First-principles data

W3PoTe12O48 (P-1) by r2SCANh => calculated band gap including spin-orbit coupling 2.65 eV
TaNiB2 (Pnma) by r2SCAN meta-GGA => modulus of elasticity in shear 197 GPa, modulus of elasticity in tension 486 GPa
BaSc4Ru3Ge (P4/nmm) by r2SCAN meta-GGA => magnetic moment per atom 0.0 μ_B/atom
Cs3Ta2As4O12Cl(001) surface (P-1) by r2SCAN meta-GGA => semilocal ionization energy 4.38 eV, semilocal electron affinity χ = E_vac − E_C 0.75 eV
Ba3CaSn2RuO10 (P-1), (001) surface by r2SCAN meta-GGA (remark: on (001), O next to Ba and Ca, H to Ba and O) => ΔE‡_diss(H2O*, r²SCAN) 0.12 eV
Ti3Os4Si (Im-3m) by r2SCAN meta-GGA => magnetic moment per atom 0.0 μ_B/atom
PdAg3 (Pmm2) by r2SCAN meta-GGA => calculated E_gap 0.0 eV
IrF3 (R-3c) by r2SCAN+rVV10 => ΔE_f -1.5 eV atom⁻¹; vs measured: formation enthalpy -1013 kJ/mol for Ir2F6 (0 K)
LuSiBO5 (P21/c) by r2SCAN meta-GGA => ΔE_f -3.1 eV atom⁻¹
Ag2GeTe2S (Cmc21) by r2SCAN+rVV10 => volume 27 Å³ per atom
Zr5ZnPb3 (P63/mcm) by r2SCAN meta-GGA => calculated E_gap 0.0 eV
Gd8Lu4Al17Si3O45N3 (P1) by an estimate of Ce³⁺'s light (r2SCAN+U ΔSCF and a learned potential's force constants, scaled to measurement) => estimated E_em (Ce³⁺, 5d→4f) 1.95 eV